| Compound | Space group | Case | Functional | Calculated band gap [eV] | expt. |
|---|---|---|---|---|---|
| Ca2 O4 Ti1 | #91 | - | HSEsol | 4.87 | - |
| Cd1 Pb1 S1 Te1 | #160 | +1.5% equibiaxial strain in (0001) | HSE06 | 0.71 | - |
| La3 Se4 | #166 | - | optPBE-vdW | 0.00 | La3 Se4 (I-43d): band gap 0 eV (a metal, no gap) |
| Mg1 Ni2 Zr1 | #225 | - | HSE06 | 0.00 | - |
| Mn1 Ni1 O8 Te2 | #164 | in the MnNiSe2O8 lattice | HSE06 | 2.75 | - |
| Co1 Hf3 O1 | #63 | - | HISS | 0.00 | - |
| CH4N2Se | #26 | at 1 GPa | HSE06+D3 | 3.92 | - |
| Ba1 Cd2 P2 | #164 | - | HSE06@PBE | 1.40 | band gap 1.46 eV (powder, photoluminescence) |
| H4 Li1 Lu1 | #88 | - | LDA | 2.32 | - |
| Zr2TiPtS8 | P2/m | +2.4% uniaxial strain along [010] | r2SCANh | 1.16 | - |
| YNbS4 | I41/a | - | evGW0@r2SCAN | 2.06 | - |
| Ag1 Al6 Cu2 Ni1 | #156 | - | r2SCAN | 0.00 | - |
| Al1 As8 Ga3 In4 | #115 | -1.5% [110] uniaxial strain | r2SCAN | 0.46 | - |
| As1 Bi6 P1 Sc8 | #71 | -1% equibiaxial strain in (100) | r2SCAN | 0.00 | - |
| Ge2SiC | R-3m | - | HSE06 | 0.00 | - |
| Pt1 Se6 Sn1 Zr1 | #149 | - | PBEsol0 | 1.77 | - |